Simulation summary

Within r²SCAN+D3(BJ), antifluorite sodium selenide is found to have a volume of 25.3 Å³/atom. In the lab, it shows a volume of 26.31 Å³/atom (diffraction). Ge3Sn (space group P-4m2) was studied in DFT-PBEsol, where its volume equals 25.7 Å³/atom. Within DFT (LDA), lithia (Li2O) (space group #225) is found to have a volume of 7.6 Å³/atom. When it is measured, the volume is 8.18 Å³/atom (diffraction). gallium(III) arsenide (GaAs) (-1.5% biaxial strain in the (111) plane) was studied in bond-order (force field), where its volume equals 22.2 Å³/atom. Experimentally, unstrained GaAs (F-43m) has a volume of 22.59 Å³/atom (diffraction). Sr (space group Fm-3m) was studied in DFT-r2SCAN, where its volume equals 56.8 Å³/atom. Measurements on it find a volume of 56.32 Å³/atom (diffraction). ScAlN2 (space group #129) (+2.4% biaxial strain in the (001) plane) was studied in DFT-r2SCAN, where its volume equals 10.3 Å³/atom. B2NP (space group #8) was studied in PET-OMat-S+D3(BJ) (machine-learned potential), where its volume equals 9.5 Å³/atom. B2 SbIn was studied in DFT-PBEsol, where its volume equals 26.0 Å³/atom. Measurements on SbIn (F-43m) find a volume of 33.98 Å³/atom (diffraction). Within DFT-PBE, rocksalt sodium fluoride (-2% uniaxial strain along [110]) is found to have a volume of 12.9 Å³/atom. Measurements on unstrained NaF (Fm-3m) find a volume of 12.44 Å³/atom (303 K, diffraction). Within DFT-r2SCAN, lanthanum diiodide (LaI2) (space group #225) is found to have a volume of 40.3 Å³/atom. In the lab, LaI2 (I4/mmm) shows a volume of 35.81 Å³/atom (diffraction). Within PET-OMAD-S (machine-learned potential), potassium fluoride (KF) (space group #225) (at 5 GPa) is found to have a volume of 16.6 Å³/atom. As measured, KF (Fm-3m) at ambient pressure has a volume of 19.11 Å³/atom (diffraction). Within DFT-PBEsol, Ir2RhAg (space group P3m1) is found to have a volume of 14.5 Å³/atom.